PET-MAD-S 1.6 (machine-learned potential) run on InGa3Sb4 [P3m1] (remark: without LO-TO splitting) finished: highest-frequency Γ mode without LO–TO splitting = 221 cm⁻¹
SCAN run on diamond cubic Si [Fd-3m] finished: incompressibility = 97 GPa; vs observed: bulk modulus 98.8 GPa (diamond)
DFT (LDA) run on Co2P [Fm-3m], +0.75% isotropic strain within the (001) plane finished: mean atomic volume = 11.0 Å³ per atom; vs observed: unstrained Co2P (Pnma): volume 10.92 Å³/atom (diffraction)
PET-OMat-S (machine-learned potential) run on CdO [P4_2/mnm] finished: lowest ω_opt(Γ) (< 0 if imaginary) = 28.77 cm⁻¹